half-Heusler PtScSb, start: r²SCAN by G₀W₀@r2SCAN -> least direct gap by G0W0 from r2SCAN 1.29 eV, excess of the least direct gap over the band gap by G0W0 from r2SCAN 0.46 eV
AlNdCaO₄ (space group No. 65), start: r²SCAN by G₀W₀@r2SCAN (remark: 4f levels left out) -> least direct gap by G0W0 from r2SCAN 5.74 eV, excess of the least direct gap over the band gap by G0W0 from r2SCAN 0.00 eV
ZnMgCa₂As₂Se (space group No. 160), start: r²SCAN by G₀W₀@r2SCAN -> least direct gap by G0W0 from r2SCAN 2.25 eV, excess of the least direct gap over the band gap by G0W0 from r2SCAN 0.00 eV
HfRu₂Si (space group No. 225), start: r²SCAN by G₀W₀@r2SCAN -> least direct gap by G0W0 from r2SCAN 0.62 eV, excess of the least direct gap over the band gap by G0W0 from r2SCAN 0.07 eV
Mg₂CaN₂ (space group No. 164), start: r²SCAN by G₀W₀@r2SCAN -> least direct gap by G0W0 from r2SCAN 3.81 eV, excess of the least direct gap over the band gap by G0W0 from r2SCAN 0.00 eV [experiment: band gap 3.25 eV (powder, optical reflectance)]
SnGeSe₄ (space group No. 82), start: r²SCAN by G₀W₀@r2SCAN -> least direct gap by G0W0 from r2SCAN 2.53 eV, excess of the least direct gap over the band gap by G0W0 from r2SCAN 0.00 eV
Ba3Sr3Be2O8 (space group R32), start: r²SCAN by G₀W₀@r2SCAN -> least direct gap by G0W0 from r2SCAN 5.19 eV, excess of the least direct gap over the band gap by G0W0 from r2SCAN 0.01 eV
TiO(SO4)·H2O (space group P-1) by G₀W₀@r2SCAN -> least direct gap by G0W0 from r2SCAN 5.77 eV, excess of the least direct gap over the band gap by G0W0 from r2SCAN 0.20 eV